{"formula": "NaCl-type BaSe", "case": "+2.4% uniaxial strain along [111]", "expt.": "unstrained BaSe (NaCl structure, Fm-3m): band gap = 3.42 eV (2 K, indirect, X-Gamma)", "xc": "GW (G₀W₀@PBE)", "calculated energy gap [eV]": 3.07}
{"formula": "BiSbSeTe2", "sg": "Cm, No. 8", "case": "+4.5% biaxial strain in the (001) plane", "xc": "r2SCAN+D3(BJ)", "d_max from Te to its first coordination shell [Å]": 3.234, "lattice strain perpendicular to the (001) planes [%]": -3.207}
{"formula": "Cs2AgYCl6", "sg": "Fm-3m, No. 225", "xc": "HSE06@PBE", "calculated smallest direct gap [eV]": 5.949}
{"formula": "wurtzite GaN", "sg": "P63mc", "case": "+2.4% biaxial strain in the (11-20) plane", "expt.": "unstrained GaN (P63mc): volume = 11.52 Å³/atom (diffraction)", "xc": "PET-OMat-S (machine-learned potential)", "average volume per atom [A^3/atom]": 12.2}